First-principles data

compound	space group	case	lab value	functional	result
4H-Ge	P63/mmc	+3.6% shear strain between [1-100] and [11-20]	-	DFT-r2SCAN	lowest optical phonon at the zone centre (negative if imaginary) 50.89 cm⁻¹
Mn-Fe-Ni compound MnFeNi	Imm2, No. 44	-	-	MEAM (force field)	lowest optical phonon at the zone centre (negative if imaginary) 147.4 cm⁻¹
Si$_{2}$GeN$_{4}$	P2$_{1}$/m, No. 11	-	-	GFN1-xTB (tight binding)	lowest optical phonon at the zone centre (negative if imaginary) 110.7 cm⁻¹
ordered Mg$_{0.5}$Zn$_{0.5}$O	P3m1, No. 156	[11$\bar{2}$0] axis strained by +3%, remaining dimensions unchanged	-	DFT-PBEsol	lowest optical phonon at the zone centre (negative if imaginary) 131.7 cm⁻¹; mean electronic relative permittivity 3.869; long-wavelength refractive index (mean over directions) 1.967
B20 CoSi	P213	-3% biaxial strain in the (001) plane	-	DFT-PBEsol	lowest optical phonon at the zone centre (negative if imaginary) 203.0 cm⁻¹
Mg-Ag-Zn compound Mg$_{2}$AgZn	Fm$\bar{3}$m, No. 225	8 GPa	-	PET-OMAD-S (machine-learned potential)	lowest optical phonon at the zone centre (negative if imaginary) 118.5 cm⁻¹
Al$_{2}$NP	R3m, No. 160	under biaxial strain of +2.4% in the (0001) plane, other dimensions fixed	-	DFT-PBEsol	lowest optical phonon at the zone centre (negative if imaginary) 150.2 cm⁻¹
indium gallium aluminum antimonide InGaAlSb$_{3}$	Imm2, No. 44	-0.5% uniaxial strain parallel to [001]	-	DFT-PBEsol	lowest optical phonon at the zone centre (negative if imaginary) 41.01 cm⁻¹
CdI2-type HfSe$_{2}$	-	+3% biaxial strain parallel to (0001)	-	CHGNet 0.3.0+D3(BJ) (machine-learned potential)	lowest optical phonon at the zone centre (negative if imaginary) 91.51 cm⁻¹
beta-Si$_{3}$N$_{4}$	-	+1.2% biaxial strain parallel to (0001)	unstrained Si3N4 (P63/m): electronic permittivity 4	DFT-PBEsol	lowest optical phonon at the zone centre (negative if imaginary) 181.7 cm⁻¹; mean electronic relative permittivity 4.337
ordered Mg$_{0.4}$Zn$_{0.6}$O	I$\bar{4}$m2, No. 119	-	-	MACE-MPA-0+D3(BJ) (machine-learned potential)	lowest optical phonon at the zone centre (negative if imaginary) 94.43 cm⁻¹
YHF	F$\bar{4}$3m, No. 216	at the lattice parameters of ScHF	-	DFT-PBE	lowest optical phonon at the zone centre (negative if imaginary) 405.8 cm⁻¹